[DFT-PBE] Pt3Ga2Sb2 (C2/m): volume = 20.4 Å³ per atom
[DFT-PBEsol] LiBiTi2O6 (R3), +3% biaxial strain in the (0001) plane: volume = 11.8 Å³ per atom
[Vashishta (force field)] high quartz (SiO2), [1-100] axis strained uniaxially by +1.2%: volume = 13.4 Å³ per atom [observed: unstrained SiO2 (P6222): volume = 13.23 Å³/atom (diffraction)]
[rev-vdW-DF2] ordered W0.25Mo0.75Se2 (Imm2): volume = 21.1 Å³ per atom
[DFT-r2SCAN] SnGeSSe (R3m): volume = 24.7 Å³ per atom
[optB88-vdW] Sr2BiTaO6 (R-3), (0001) biaxial strain, ε = +1%: volume = 15.2 Å³ per atom
[PET-OMAD-S (machine-learned potential)] Hf3Zr2C2N3 (Cm), (100) biaxial strain, ε = -1.5%: volume = 11.7 Å³ per atom
[DFT (LDA)] InAl2As3 (P3m1): volume = 23.9 Å³ per atom
[MACE-MPA-0 (machine-learned potential)] Cs4LiAgV2O8 (Cm): volume = 21.2 Å³ per atom
[DFT-PBE] ordered W0.5Mo0.5N (Pmma), [010] axis strained uniaxially by +1%: volume = 10.2 Å³ per atom
[DFT (LDA)] ordered Ga0.5In0.5N (P3m1): volume = 13.1 Å³ per atom
[PET-OMat-S (machine-learned potential)] SbGaAlP3 (P3m1): volume = 24.0 Å³ per atom